Calculated properties

| Crystal | Symmetry | Case | Functional | Remark | Result | expt. |
|---|---|---|---|---|---|---|
| Al₂As₃B | I4̄m2, tetragonal | - | LDA | - | calculated max. energy gap near EF 0.751 eV; calculated energy separation between the highest filled and lowest empty states 0.751 eV | - |
| stannite-type Cu₂SiTe₄Zn | - | - | r2SCAN | - | calculated max. energy gap near EF 0.499 eV; calculated energy separation between the highest filled and lowest empty states 0.499 eV | band gap 1.47 eV (stannite, 300 K, direct) |
| Cd₂Mg₂SeTe₃ | C2, monoclinic | - | HSE06 | - | calculated max. energy gap near EF 2.015 eV; calculated energy separation between the highest filled and lowest empty states 2.015 eV | - |
| Ga₃N₂P | Cm, monoclinic | - | r2SCAN0 | - | calculated max. energy gap near EF 2.011 eV; calculated energy separation between the highest filled and lowest empty states 2.011 eV | - |
| Cd5SSe4 | Cm | - | HSE06 | - | calculated max. energy gap near EF 1.581 eV; calculated energy separation between the highest filled and lowest empty states 1.581 eV | - |
| In2Al5P2As5 | Cm | - | r2SCAN | - | calculated max. energy gap near EF 1.400 eV; calculated energy separation between the highest filled and lowest empty states 1.400 eV | - |
| Pb₂SeTe | P2/m, monoclinic | S replacing Se (site 2 of 2), 1 out of 6 | DD-r2SCANH | doubtful: the cells may differ in a second way, such as a distortion that only some of them made, so their differences needn't come from the stated change | calculated max. energy gap near EF 1.036 eV | undoped PbSe0.5Te0.5 (alloy, Fm-3m): band gap 0.3 eV (300 K, optical gap) |
| francium thallium fluoride Fr₄TlF₅ | I4, tetragonal | Cl replacing F (5-fold site), 1 out of 15 | HSE06 | - | calculated max. energy gap near EF 5.561 eV; calculated energy separation between the highest filled and lowest empty states 5.561 eV | - |
| MoO3-II | P21/m | - | LDA | - | calculated max. energy gap near EF 1.969 eV; calculated energy separation between the highest filled and lowest empty states 1.969 eV | MoO3 (orthorhombic alpha-MoO3, Pnma): band gap 3.2 eV |
| cesium gadolinium zinc telluride CsGdZnTe₃ | Cmcm, orthorhombic | P replacing Te (4-fold site), 1 out of 18 | r2SCAN | - | calculated max. energy gap near EF 1.507 eV; calculated energy separation between the highest filled and lowest empty states 0.000 eV | undoped CsGdZnTe3 (Cmcm): band gap 2.13 eV (single crystal, single-crystal optical absorption) |
| ilmenite LiNbO₃ | - | Sn replacing Li, 1 out of 8 | HSE06 | - | calculated max. energy gap near EF 2.398 eV; calculated energy separation between the highest filled and lowest empty states 1.358 eV; total spin magnetic moment of the cell 1 μ_B; maximum spin magnetic moment on a single atom 0.464 μ_B | undoped LiNbO3 (R3c): band gap 4.09 eV (UV absorption edge) |
| AsSbTe₃ | Pnma, orthorhombic | P replacing As, 1 out of 8 | r2SCANh | - | calculated max. energy gap near EF 0.760 eV; calculated energy separation between the highest filled and lowest empty states 0.760 eV | - |
| Hf₂S₂Se₄Zr | P3m1, trigonal | Sc replacing Zr, 1 out of 4 | r2SCAN+rVV10 | - | calculated max. energy gap near EF 0.504 eV; calculated energy separation between the highest filled and lowest empty states 0.000 eV | - |
| AgC₂N₂H₄S | P1̄, triclinic | Cd replacing Ag, 1 out of 6 | WC | - | calculated max. energy gap near EF 1.681 eV; calculated energy separation between the highest filled and lowest empty states 0.000 eV | - |
| calcium lead sulfide CaPb₄S₅ | I4/m, tetragonal | neutral Pb self-interstitial, calculated in a cell of 30 atoms | r2SCAN+rVV10 | - | calculated max. energy gap near EF 0.474 eV; calculated energy separation between the highest filled and lowest empty states 0.474 eV | - |
| cesium yttrium indium bromide CsYIn₂Br₆ | R3, rhombohedral | - | LDA | - | calculated max. energy gap near EF 2.694 eV; calculated energy separation between the highest filled and lowest empty states 2.694 eV | - |
| tetragonal AgInS₂ | - | Zr replacing Ag, 1 out of 10 | AM05 | doubtful: the moment doesn't fit the electron count, so bands are partly filled on this k-mesh | calculated max. energy gap near EF 0.406 eV; calculated energy separation between the highest filled and lowest empty states 0.000 eV | undoped AgInS2 (chalcopyrite, I-42d): band gap 1.87 eV (direct) |
| francium cadmium selenide Fr₂CdSe₂ | Ibam, orthorhombic | - | r2SCAN | - | calculated max. energy gap near EF 2.068 eV; calculated energy separation between the highest filled and lowest empty states 2.068 eV | - |
| SnHfGe2O7 | C2 | neutral Ge vacancy, 33-atom cell | r2SCAN+D3(BJ) | - | calculated max. energy gap near EF 2.241 eV; calculated energy separation between the highest filled and lowest empty states 2.241 eV | - |
| Ge₇Si₃ | Cm, monoclinic | - | HSE06 | - | calculated max. energy gap near EF 1.003 eV; calculated energy separation between the highest filled and lowest empty states 1.003 eV | - |
| rubidium potassium gold antimonide RbK₃Au₂Sb₂ | Pm, monoclinic | neutral Sb monovacancy (10-fold site), calculated in a cell of 32 atoms | r2SCAN | doubtful: the moment doesn't fit the electron count, so bands are partly filled on this k-mesh | calculated max. energy gap near EF 0.868 eV; calculated energy separation between the highest filled and lowest empty states 0.000 eV | - |
| wurtzite BP | P6₃mc, hexagonal | - | HSE06 | - | calculated max. energy gap near EF 1.667 eV; calculated energy separation between the highest filled and lowest empty states 1.667 eV | BP (zinc blende, F-43m): band gap 1.97 eV (single crystal, 298 K, indirect, electroluminescence) |
| silver aluminum sulfide AgAlS₂ | P3m1, trigonal | Mo replacing Ag, 1 out of 9 | DD-r2SCANH | - | calculated max. energy gap near EF 1.890 eV; calculated energy separation between the highest filled and lowest empty states 1.890 eV; total spin magnetic moment of the cell 5 μ_B; maximum spin magnetic moment on a single atom 3.193 μ_B | undoped AgAlS2 (I-42d): band gap 3.13 eV (single crystal, room-temperature gap) |
| Cl₂PdSe₆ | P2₁/c, monoclinic | - | LDA | - | calculated max. energy gap near EF 0.887 eV; calculated energy separation between the highest filled and lowest empty states 0.887 eV | - |